As measured, SiC (P63mc) has a volume of 10.34 Å³/atom (8-layer polytype, diffraction). We ran DFT-PBE on 8H-SiC (space group #186) and found that its mean atomic volume is 10.5 Å³ per atom.
We ran DFT (LDA) on CaSnO2 (space group P4mm) and found that its formation energy from the elements is -2.26 eV atom⁻¹.
We ran DFT-PBEsol on the yttrium aluminum oxide Y$_{3}$AlO$_{6}$ (space group #146) and found that its formation energy from the elements is -3.43 eV atom⁻¹.
When pyrochlore Y$_{2}$Ge$_{2}$O$_{7}$ (uniaxial [111] strain of -1.2%) is calculated with DFT-PBE (remark: doubtful), the hole effective mass (harmonic mean over directions) is 1.627 mₑ.
We ran PET-OMAD-S (machine-learned potential) on MgLi intermetallic (space group #221) (using the MgAg cell parameters) and found that its G$_{Hill}$ is 20.86 GPa, its isotropic Young's modulus in the Voigt–Reuss–Hill (VRH) scheme is 52.82 GPa, its c$_{11}$ is 50.86 GPa, its c$_{12}$ is 31.09 GPa, its c$_{44}$ is 34.20 GPa and its Hill-averaged Poisson ratio is 0.266.
When TaNbO5 (space group P21/m) (at 16 GPa) is calculated with DFT-HSE06, the calculated bandgap is 3.60 eV.
We ran GFN1-xTB (tight binding) on In$_{5}$SbAs$_{4}$ (space group #160) and found that its mean atomic volume is 29.4 Å³ per atom.
We ran DFT-PBE on the indium chromium oxide InCrO$_{3}$ (space group #161) (biaxial ε$_{∥}$ = +1%, (11$\bar{2}$0) plane) and found that its strain perpendicular to the (11$\bar{2}$0) plane is -0.853 %.
When K$_{2}$AuPCl$_{6}$ (space group #225) is calculated with DFT-PBE, the mean atomic volume is 27.1 Å³ per atom.
When YScO3 (amorphous) is measured, the band gap is 6.0 eV (film). When YScO3 (space group P63/mmc) is calculated with DFT-r2SCAN, the calculated bandgap is 3.72 eV.
When the indium aluminum arsenide InAl$_{2}$As$_{3}$ (space group #156) is calculated with DFT-PBE, the hole effective mass (harmonic mean over directions) is 0.165 mₑ, the G$_{Hill}$ is 34.38 GPa, the isotropic Young's modulus in the Voigt–Reuss–Hill (VRH) scheme is 86.48 GPa, the c$_{11}$ is 111.0 GPa and the c$_{12}$ is 36.41 GPa.
Measurements on unstrained CuZn (zhanghengite, Pm-3m) find a density of 8.32 g/cm³ (calculated from X-ray cell). We ran DFT-PBEsol on CuZn intermetallic (space group #166) (biaxial ε$_{∥}$ = +2.25%, (0001) plane) and found that its a-axis length is 2.679 Å, its unit-cell parameter c is 12.30 Å, its ρ is 8.402 g/cm3, its mean nearest-neighbor separation is 2.568 Å, its distance from zinc to the closest atom in its first coordination shell is 2.568 Å and its d$_{max}$ from Zn to its first coordination shell is 2.679 Å.